First-principles data

Task: estimate the GFN1-xTB (tight binding) result for W₁₂TaMo (P1̄, triclinic).
Answer: average volume per atom 16.8 Å^3/atom

Q: What does r2SCAN meta-GGA give for RbFeF4 (P4/mmm) (+2% biaxial strain in the (001) plane)?
A: The average volume per atom is 16.6 Å^3/atom.
In experiments on unstrained RbFeF4 (Pbcm), the volume is 15.30 Å³/atom (diffraction).

Q: What does BLYP give for D022 HfAl₃?
A: The average volume per atom is 18.0 Å^3/atom.

Q: What does DFT-LDA give for Al (Fm-3m)?
A: The average volume per atom is 15.8 Å^3/atom.
When Al (Fm-3m) is measured, the volume is 16.60 Å³/atom (diffraction).

Task: estimate the DFT (PBEsol) result for HfZrNbN₃ (P3m1, trigonal) (+3% uniaxial strain along [0001]).
Answer: average volume per atom 11.3 Å^3/atom

Q: What does PET-OMAD-S (machine-learned potential) give for CsCl (Pm3̄m, cubic)?
A: The average volume per atom is 33.5 Å^3/atom.
When it is measured, the volume is 35.04 Å³/atom (diffraction).

Task: estimate the DFT (PBEsol) result for Ti₂Ru₃RhAl₂ (P4/mmm, tetragonal) (-1% biaxial strain in the (001) plane).
Answer: average volume per atom 13.6 Å^3/atom

Task: estimate the PET-OMAD-S+D3(BJ) (machine-learned potential) result for OsGe (P2₁3, cubic) (+1.6% biaxial strain in the (111) plane).
Answer: average volume per atom 14.4 Å^3/atom

Q: What does DFT (PBE) give for Mn₃PtNi₈ (P4/mmm, tetragonal) (+1.2% biaxial strain in the (001) plane)?
A: The average volume per atom is 11.9 Å^3/atom.

Q: What does DFT (PBEsol) give for Ge4Si3C3 (R3m) (at 1.5 GPa)?
A: The average volume per atom is 15.6 Å^3/atom.

Task: estimate the PW91 result for GaAlP₂ (P3m1, trigonal).
Answer: average volume per atom 21.2 Å^3/atom

Q: What does MACE-MPA-0 (machine-learned potential) give for Ti₂CO₆ (C222, orthorhombic)?
A: The average volume per atom is 15.2 Å^3/atom.

Task: estimate the DFT (PBE) result for CoAl₂ (I4/mmm, tetragonal).
Answer: average volume per atom 12.9 Å^3/atom

Q: What does DFT-LDA give for β-HgS?
A: The average volume per atom is 24.8 Å^3/atom.
Experimentally, it has a volume of 25.05 Å³/atom (diffraction).

Q: What does MACE-MPA-0 (machine-learned potential) give for Mg₃Sb₂As₂P₂ (Cmm2, orthorhombic) (-0.5% uniaxial strain along [010])?
A: The average volume per atom is 27.0 Å^3/atom.

Q: What does DFT (PBEsol) give for MgCd₂Te₃ (P3m1, trigonal)?
A: The average volume per atom is 33.9 Å^3/atom.